| Formula | Space group | Theory | Atomic volume [Å3/atom] | measured |
|---|---|---|---|---|
| CuCdBeGaTe4 | I-4 | r²SCAN+rVV10 | 27 | - |
| CoTi6N4 | Cmcm | r2SCAN | 11 | - |
| ordered In0.5Ga0.5Te | R3m | HSE06+D3 | 31 | - |
| NaCl-type lanthanum monobismuthide | - | r²SCAN+rVV10 | 36 | - |
| Tl2GaGe2Si2BO12 | C2/c | r2SCAN | 14 | - |
| Pt3Te4 | P-3m1 | r²SCAN+D4 | 23 | Pt3Te4 (R-3m): volume 23.21 Å³/atom (diffraction) |
| Nb2VSi6 | C222 | r2SCAN | 14 | - |
| Y2O2Se | P-3m1 | r²SCAN+rVV10 | 17 | - |